[r²SCAN] Ba2HfNbO6 (I4/mmm), Se substituting for O, 1 in 18: electronic DOS in a window of about ±0.4 eV centered on the Fermi energy = 0.264 states/eV per atom
[HSE] Be₂Zn₂TeS₃ (Cm) (remark: doubtful): electron effective mass m* = 0.39 mₑ
[r²SCAN] SrCaGaSi (Amm2), calcium-site lanthanum, 1 in every 7 substituted: substitution energy E_sub = -0.29 eV
[HSE06+D3] ZnPS₃ (R-3): calculated E_g^dir = 3.730 eV
[r2SCAN+SOC] Pd₃Ge(010) slab (Pnma), 7.8 Å slab: WF = 4.36 eV
[vdW-DF2] low-pressure magnesium boronitride, magnesium-site ruthenium (4-fold site), 1 in every 18 substituted: calculated electronic gap between occupied and empty levels = 0.031 eV
[GGA-PBEsol] Mg5LaAg4 (P4/mmm): electronic DOS in a window of about ±0.4 eV centered on the Fermi energy = 0.445 states/eV per atom
[r²SCAN] Co₂PdNiTe₆ (R3), neutral vacancy on the cobalt sublattice (next to 1 Pd and 6 Te), supercell of 30 atoms (remark: doubtful: it relaxed to a cell whose proportions differ from the given one's by over 8%): electronic DOS in a window of about ±0.4 eV centered on the Fermi energy = 0.589 states/eV per atom
[HISS] potassium biselenite(110) slab (P-1), 10.0 Å slab: calculated band gap = 6.34 eV
[r2SCAN+SOC] BaAg₂Sb₂(110) slab (P4/nmm), 4.8 Å slab: electronic DOS in a window of about ±0.2 eV centered on the Fermi energy = 0.437 states/eV per atom
[optB88-vdW] Ni₅B₃ (Fmmm), nickel-site gold (4-fold site), 1 in every 20 substituted: electronic DOS in a window of about ±0.4 eV centered on the Fermi energy = 0.514 states/eV per atom
[LDA] TaCo₂Al (Fm-3m): electronic DOS in a window of about ±0.4 eV centered on the Fermi energy = 0.756 states/eV per atom, spin polarization near the Fermi level = -6.31 %, highest spin moment of any atom = 0.734 μ_B [experiment: ordered moment = 0.75 μB (for Co)]
[PET-OMAD-S (machine-learned potential)] CsInBr3 (P-1): K_0 = 9 GPa
[HSE] Ti₂ZnAl₃, slab cut parallel to the (100) plane, ~8 Å thick, indexed on the ordered crystal's axes, outermost Al replaced by Sn: calculated band gap = 0.00 eV
[r2SCAN+D3(BJ)-ATM+SOC] niobyl arsenate (P4/n): calculated band gap = 3.96 eV
[r²SCAN] TiTaW₆ (P4/mmm): a = 4.492 Å, lattice parameter c = 6.355 Å
[HSE] Sc₅In₂AlN₈ (C222), nitrogen-site carbon (next to 1 Al, 1 In and 4 Sc), 1 in every 16 substituted (remark: doubtful: it includes the strain energy of another functional's geometry): substitution energy E_sub = 4.19 eV
[r²SCAN] W₂MoCo₃ (Pmm2), neutral antisite molybdenum on the tungsten sublattice (next to 9 Co, 1 Mo and 2 W), 36 atoms per supercell, pure elements as reference: formation energy E_f = -0.01 eV
[GGA-PBEsol] Mg2Si (Pnma), Ge substituting for Si, 1 in 16: electronic DOS in a window of about ±0.4 eV centered on the Fermi energy = 0.229 states/eV per atom
[r²SCAN] Ba₃Mg₂ (P4/mmm): a = 4.368 Å, lattice parameter c = 24.64 Å, density = 3.253 g/cm^3, mean nearest-neighbour distance = 3.836 Å, shortest interatomic distance d_min = 3.758 Å
[HSE] CaRuB (P4/nmm): electronic DOS in a window of about ±0.2 eV centered on the Fermi energy = 0.423 states/eV per atom
[SevenNet-l3i5 (machine-learned potential)] Ta₃AgAu (I4mm): K_0 = 159 GPa
[mBEEF] Cs3Rb2I5 (C2/m), (100) surface, 15.3 Å film: calculated E_g^dir = 3.471 eV
[N12] Zr₄SnPN₂ (P-6m2), neutral oxygen interstitial defect, supercell of 32 atoms: electronic DOS in a window of about ±0.4 eV centered on the Fermi energy = 0.361 states/eV per atom
[SOGGA] Zr₂Pd₃NiAl₂(11-20) slab (P3m1), 6.3 Å slab: calculated band gap = 0.00 eV
[GGA-PBEsol] Ti₂ZrMoSe₈, selenium-site sulfur (next to 1 Mo and 2 Ti) in a sheet, 1 in every 16 substituted: electronic DOS in a window of about ±0.4 eV centered on the Fermi energy = 0.481 states/eV per atom, spin polarization near the Fermi level = 3.68 %, total magnetic moment per cell = 1.459 μ_B, highest spin moment of any atom = 0.426 μ_B
[HSEsol] Co3Pt5 (P4/mmm), (110) surface, 3.8 Å film (remark: doubtful: the cells may be in different spin or electronic states, so their differences needn't come from the stated change): electronic DOS in a window of about ±0.2 eV centered on the Fermi energy = 0.403 states/eV per atom, spin polarization near the Fermi level = -30.96 %, highest spin moment of any atom = 2.527 μ_B
[HSE] Ag2HgSnS3Te (Cm), (010) surface, 8.2 Å film: mean nearest-neighbour distance = 2.448 Å, slab thickness d between the centres of the outermost atoms = 8.240 Å, shortest interatomic distance d_min = 2.337 Å
[optB88-vdW] LiMoOsAl (F-43m), neutral antisite molybdenum on the osmium sublattice, 32 atoms per supercell, pure elements as reference (remark: doubtful: it includes the strain energy of another functional's geometry): formation energy E_f = 1.84 eV
[r²SCAN] InGa₄AsSb₄ (R3m), neutral antisite arsenic on the antimony sublattice (site 4 of 4), supercell of 30 atoms: avg. 1NN radial relaxation around the defect (+ outward, − inward) = -0.135 Å, largest displacement magnitude among host-lattice atoms = 0.158 Å
[OFR2] molybdenum mononitride (P6₃/mmc), molybdenum-site rhodium (site 1 of 2), 1 in every 16 substituted (remark: doubtful: it includes the strain energy of another functional's geometry): substitution energy E_sub = 2.04 eV
[r2SCAN+SOC] WPt2 (Immm), In substituting for W, 1 in 9 (remark: doubtful: it includes the strain energy of another functional's geometry): substitution energy E_sub = 0.46 eV